cotunnite-type BaH2 / CHGNet 0.3.0 (machine-learned potential) / average volume per atom 18.8 Å³ per atom [measured: volume 18.54 Å³/atom (diffraction)]